We ran PBE+U on ReCrO₄ in C2/m and found that its largest spin moment on one atom is 2.890 μB. In experiments on it, the ordered moment is 1.91 μB (for Cr, 2 K, neutron powder diffraction).
We ran PBE on LaFe2B2 in Fddd and found that its largest spin moment on one atom is 0.030 μB.
When Mn₅SbCo₂O₁₂ in C2/m is calculated with PBE+U, the largest spin moment on one atom is 4.000 μB.
When SrCu₂B₂O₆ in I4/mcm (+3% (100) biaxial strain) is calculated with PBE (remark: not the ground state; doubtful), the largest spin moment on one atom is 0.001 μB, the energy relative to the unstrained cell is 5.684 meV/atom and the mean in-plane stress, positive in tension is 3.750 GPa.
We ran r2SCAN on RbKMnF4 in P4/mmm and found that its largest spin moment on one atom is 4.590 μB.
When shandite Co₃Sn₂S₂ (+1% biaxial strain in (0001), no Poisson relaxation) is calculated with PBE, the largest spin moment on one atom is 0.364 μB, the energy relative to the unstrained cell is 2.012 meV/atom and the mean in-plane stress, positive in tension is 2.258 GPa. In the lab, unstrained Co3Sn2S2 (rhombohedral shandite-type, kagome Co layers, R-3m) shows an ordered moment of 0.32 μB (single crystal, for Co, 2 K, bulk magnetization).
We ran r2SCAN on MgNi₃Zn₃O₈ in R-3m and found that its largest spin moment on one atom is 1.350 μB.
When CsPdNiF5 in Imma is calculated with PBE+U, the largest spin moment on one atom is 1.830 μB.
When CeRuPO in P4/nmm (at 5 GPa) is calculated with PBE, the largest spin moment on one atom is 1.009 μB.
When NiFe₇N₂ in P4/mmm is calculated with HSE06, the largest spin moment on one atom is 3.195 μB.
We ran PBE+U on spinel cadmium dichromium tetraoxide and found that its largest spin moment on one atom is 2.990 μB.
When RuFeAl₂ in P4/mmm is calculated with r2SCAN (remark: doubtful), the largest spin moment on one atom is 2.055 μB.